Simulation summary

MgCu<sub>3</sub>O<sub>4</sub> (space group Cmmm) by SOGGA (remark: doubtful) → cell volume per atom 9 Å3/atom
BaY<sub>2</sub>NiO<sub>5</sub> (space group Immm) by PBEsol (remark: not the ground state; doubtful) → cell volume per atom 13 Å3/atom; vs observed: volume = 13.63 Å³/atom (diffraction)
KSrBi (space group P4/nmm) by PBEsol → cell volume per atom 45 Å3/atom
Ag<sub>2</sub>SnTe<sub>3</sub> (space group Cmc2<sub>1</sub>) by r2SCAN+D3(BJ) → cell volume per atom 33 Å3/atom
BaMgAl (space group P4/nmm) by PET-OMAD-S (machine-learned potential) → cell volume per atom 31 Å3/atom
Cs<sub>2</sub>PdH<sub>6</sub> (space group Fm-3m) by PBEsol → cell volume per atom 19 Å3/atom
LiPoO<sub>2</sub>Br (space group P2<sub>1</sub>/m) by PBEsol → cell volume per atom 19 Å3/atom
La2Pt2Pd4B (space group I4/mmm) by r2SCAN → cell volume per atom 18 Å3/atom
HfTiN<sub>2</sub> (space group C2/m) by PBEsol → cell volume per atom 10 Å3/atom
MgZnIn (space group P-6m2) by PBEsol → cell volume per atom 20 Å3/atom
LaH<sub>2</sub>Br (space group C2/m) by PET-MAD-S 1.6+D3(BJ) (machine-learned potential) → cell volume per atom 19 Å3/atom
Ge<sub>3</sub>C<sub>2</sub> (space group Imm2) by r2SCAN → cell volume per atom 14 Å3/atom
Be<sub>6</sub>Hg<sub>2</sub>Mg<sub>3</sub>ZnTe<sub>12</sub> (space group Cm) by PBEsol → cell volume per atom 27 Å3/atom
Ag2In2SSe3 (space group C2) by PBEsol → cell volume per atom 26 Å3/atom
Cd<sub>5</sub>ZnS<sub>4</sub>TeSe (space group Pm) by vdW-DF → cell volume per atom 28 Å3/atom
Sc<sub>3</sub>RuRh<sub>2</sub>Ga<sub>3</sub> (space group P-62m) by PET-OMat-S (machine-learned potential) → cell volume per atom 17 Å3/atom
CuSnO<sub>2</sub> (space group P4mm) by rev-vdW-DF2 → cell volume per atom 16 Å3/atom
VNi<sub>4</sub>Ga (space group P-1) by PET-OMat-S (machine-learned potential) → cell volume per atom 12 Å3/atom
RbYTlInI<sub>6</sub> (space group R3) by PET-MAD-S 1.6 (machine-learned potential) → cell volume per atom 48 Å3/atom
Au2InBSe4 (space group I-4) by PET-OMat-S (machine-learned potential) → cell volume per atom 24 Å3/atom
InAlAsSb (space group Pmn2<sub>1</sub>) by r2SCAN → cell volume per atom 29 Å3/atom
Hf<sub>2</sub>RuZn (space group P4/mmm) by PBEsol → cell volume per atom 17 Å3/atom
In<sub>6</sub>GaAs<sub>2</sub>PSb<sub>4</sub> (space group Cm) by PET-MAD-S 1.6+D3(BJ) (machine-learned potential) → cell volume per atom 30 Å3/atom
Cs3Ag2Cl3Br2 (space group I4/mmm) by PET-OMAD-S (machine-learned potential) → cell volume per atom 35 Å3/atom
zircon-type ScVO4 (space group I41/amd) by r2SCAN → cell volume per atom 12 Å3/atom; vs observed: volume = 11.79 Å³/atom (296 K, diffraction)
palmierite-type Ba3Nb2O8 (space group R-3m) by r2SCAN → cell volume per atom 17 Å3/atom; vs observed: volume = 17.29 Å³/atom (diffraction)
CdInSbS (space group R3m) by MACE-MPA-0+D3(BJ) (machine-learned potential) → cell volume per atom 30 Å3/atom
BaSrCa<sub>2</sub>Cu<sub>2</sub>N<sub>2</sub> (space group Amm2) by PET-OMat-S (machine-learned potential) → cell volume per atom 23 Å3/atom
Rh3Sn (space group Fmmm) by HSE12 → cell volume per atom 15 Å3/atom
Au<sub>3</sub>In<sub>3</sub>Sn (space group R-3) by PET-OMat-S (machine-learned potential) → cell volume per atom 26 Å3/atom
Cu<sub>2</sub>CdSiSSe<sub>3</sub> (space group Cm) by HSE06 → cell volume per atom 22 Å3/atom
Sc2SiTe (space group R-3m) by r2SCAN → cell volume per atom 23 Å3/atom